r2SCAN run on Ca(BF4)2 (space group Pnma) finished: volume = 12.6 Å^3/atom; vs lab value: Ca(BF4)2 (Pbca): volume 12.56 Å³/atom (diffraction)
r2SCAN+rVV10 run on InAl3Sb4 (space group Pmn21) finished: ρ = 4.66 g/cm3, signed distance to the hull of all other phases (positive above) = 6 meV atom⁻¹, cohesive energy = 3.36 eV per atom
r2SCAN run on lithium terbium tetraphosphate (space group C2/c) finished: ΔE_f = -2.67 eV per atom
r2SCAN run on ZrTiN2 (space group P4/mmm) finished: net spin moment = 0.00 Bohr magnetons per atom
r2SCAN+rVV10 run on Be2InPN4 (space group I-42m) finished: net spin moment = 0.00 Bohr magnetons per atom
r2SCAN+rVV10 run on strontium metaborate (space group Pbcn) finished: net spin moment = 0.00 Bohr magnetons per atom
PBEsol run on Bi2Si2O7 (space group C2/m), (001) slab finished: surface energy γ = 0.56 J/m²
r2SCAN run on Er4Mg7Ge6 (space group C2/m), (100) slab, alternative termination finished: surface energy γ = 0.89 J/m²
r2SCAN run on ScHfZr3C4Sb (space group P6_3mc) finished: calculated E_g = 0.00 eV
r2SCAN+D4 run on Bi2OS2 (space group P4/nmm) finished: ρ = 7.60 g/cm3, signed distance to the hull of all other phases (positive above) = -7 meV atom⁻¹
BEEF-vdW run on LuGa3 (space group P6_3/mmc) finished: net spin moment = 0.00 Bohr magnetons per atom
r2SCAN run on lanthanum monoxide (space group P-3m1) (remark: the magnetic order is undecided) finished: net spin moment = 0.02 Bohr magnetons per atom
r2SCAN run on tin sesquioxide (space group R-3), (0001) slab finished: ionization energy = 5.69 eV
r2SCAN run on SrPdO3 (space group Pbca) finished: incompressibility = 84 GPa
r2SCAN+rVV10 run on SrHgMo2O8 (space group I-4) finished: net spin moment = 0.00 Bohr magnetons per atom
r2SCAN run on Er3Ru2GaGe2 (space group C2/m) (remark: 4f moments left out) finished: net spin moment = 0.00 Bohr magnetons per atom